Benchmark for C20H18I4N4O2 (P-1)

Volume: calculated: r²SCAN+rVV10 12.89 Å³/atom | experiment: 13.80 Å³/atom (273 K, diffraction); 14.11 Å³/atom (273 K, diffraction)